Simulation summary

Task: estimate the B3LYP result for ordered Ba0.5Sr0.5TiO3 [P4/mmm] (1:1 superlattice).
Answer: theoretical band-gap energy 3.55 eV
As measured, Ba0.5Sr0.5TiO3 (alloy, Pm-3m) has an optical gap of 3.96 eV (film).

Task: estimate the SevenNet-l3i5 (machine-learned potential) result for ordered Sn0.5Si0.5O2 [I-4].
Answer: E_form -2.04 eV/atom

Task: estimate the PET-OMat-S (machine-learned potential) result for Nb3CN2 [P-6m2].
Answer: Hill-averaged shear modulus GH 184.6 GPa, Young's modulus (Voigt–Reuss–Hill average) 458.4 GPa, elastic modulus C11 525.7 GPa, elastic modulus C12 166.6 GPa, elastic modulus C13 148.9 GPa and elastic modulus C33 700.2 GPa

Q: What does GGA-PBE give for ordered PbS0.5Te0.5 [Pm]?
A: The E_form is -0.42 eV/atom.

Q: What does GGA-PBEsol give for FeCoPtNi [Pmmm]?
A: The net magnetic moment μ is 1.38 μB per atom.
Experimentally, Fe0.25Co0.25Ni0.25Pt0.25 (alloy, Fm-3m) has a saturation moment per atom of 1.456 μB (50 K, isothermal magnetization curve).

Q: What does LDA give for an isolated sheet of WSeTe (remark: doubtful)?
A: The ionization potential is 4.88 eV.

Q: What does LAK give for AlB2-type titanium diboride [P6/mmm]?
A: The N(E) within ~0.4 eV of EF is 0.127 states/eV per atom.

Q: What does r²SCAN give for MoVS2Se2 [P3m1]?
A: The net magnetic moment μ is 0.16 μB per atom.

Task: estimate the RPBE result for Co2Sb2PS [Pm] (remark: doubtful: it includes the strain energy of another functional's geometry).
Answer: E_form -0.22 eV/atom

Q: What does WC give for ordered Cd0.25Mg0.75Se0.5S0.5 [Cm] (1:1 superlattice)?
A: The directional harmonic mean hole mass ⟨1/mh*⟩⁻¹ is 0.542 m0.

Q: What does LAK give for TlKOSe [Pmm2] (remark: doubtful: it includes the strain energy of another functional's geometry)?
A: The E_form is -0.80 eV/atom.

Task: estimate the GGA-PBEsol result for Ga3PAsSb [Imm2].
Answer: theoretical band-gap energy 0.26 eV

Q: What does r²SCAN give for a sheet of Sb2Te3 (two layers, turned 180°, Te over Te)?
A: The electron affinity (EA) is 4.08 eV.

Q: What does HSE06 give for a sheet of Ga2TeSe (two layers, parallel, Te over Se) (remark: doubtful)?
A: The ionization potential is 5.90 eV.

Task: estimate the HSE06 result for PbHgSe2 [P3m1].
Answer: theoretical band-gap energy 0.79 eV

Q: What does PBE+D3 give for an isolated sheet of ZnSnSe2 (bilayer, one layer rotated by 180°, Se directly above Se) (remark: doubtful)?
A: The ionization potential is 6.16 eV.

Q: What does PBE+D3(BJ) give for an isolated sheet of Y2Te2Se (2L, parallel, top-layer Te over bottom-layer Y)?
A: The electron affinity (EA) is 4.99 eV.

Task: estimate the GGA-PBE result for stannite-type copper manganese tin sulfide.
Answer: N(E) within ~0.4 eV of EF 0.161 states/eV per atom, spin polarization ratio near the Fermi energy 12.06 % and maximum site-projected spin moment 4.114 μB
Experiment gives Cu2MnSnS4 (I-42m) an ordered moment of 4.28 μB (single crystal, for Mn, 2 K, single-crystal neutron diffraction).

Q: What does LDA give for cubic perovskite barium metatitanate (remark: doubtful)?
A: The directional harmonic mean hole mass ⟨1/mh*⟩⁻¹ is 1.161 m0.

Q: What does rigid-ion Morse (force field) give for rutile tin(IV) oxide?
A: The bulk modulus is 214 GPa.
Measurements on it find a bulk modulus of 200 GPa (cassiterite, isothermal).

Task: estimate the PET-OMAD-S (machine-learned potential) result for Au [Fm-3m].
Answer: volume 16.9 Å3/atom
As measured, Au (Fm-3m) has a volume of 16.88 Å³/atom (293 K, diffraction).

Q: What does GGA-PBE give for η-AuSn4 [Ccce]?
A: The N(E) within ~0.4 eV of EF is 0.461 states/eV per atom.

Task: estimate the GGA-PBE result for an isolated sheet of NbOS (bilayer, one layer rotated by 180°, O at the hollow site) (remark: doubtful).
Answer: work function 6.02 eV

Task: estimate the WC result for V2CAs [P6_3/mmc].
Answer: N(E) within ~0.4 eV of EF 0.580 states/eV per atom

Q: What does WC give for BaSrCuO2Te [P4mm] (1 + 1 superlattice)?
A: The N(E) within ~0.4 eV of EF is 0.294 states/eV per atom.

Q: What does r²SCAN give for CsCl-type caesium bromide (remark: doubtful)?
A: The directional harmonic mean hole mass ⟨1/mh*⟩⁻¹ is 1.237 m0.

Q: What does MACE-MPA-0 (machine-learned potential) give for GaScCu2O4 [P-6m2] (2:2 superlattice)?
A: The bulk modulus is 131 GPa.

Task: estimate the HSE06@PBE result for an isolated sheet of stannic sulfide (parallel-stacked bilayer with S directly above non-interfacial S).
Answer: ionization potential 7.28 eV

Q: What does GGA-PBEsol give for Pb2Sn2Se2TeS [P4/mmm] (3 + 3 superlattice)?
A: The density ρ is 7.159 g/cm^3, the average nearest-neighbour interatomic distance is 2.975 Å, the a-axis lattice constant is 4.307 Å, the unit-cell parameter c is 36.36 Å, the average nearest-neighbor distance around Te (CN = 6) is 3.081 Å and the average nearest-neighbor distance around S (CN = 6) is 3.002 Å.

Q: What does r²SCAN give for MoTaN2 [P-6m2]?
A: The E_form is -0.84 eV/atom.

Q: What does r²SCAN give for CuPtCo2 [P2/m]?
A: The N(E) within ~0.4 eV of EF is 0.832 states/eV per atom, the spin polarization ratio near the Fermi energy is -68.16 % and the maximum site-projected spin moment is 2.037 μB.

Q: What does optB88-vdW give for ZrHfSO [P-6m2] (2:2 superlattice)?
A: The theoretical band-gap energy is 0.00 eV.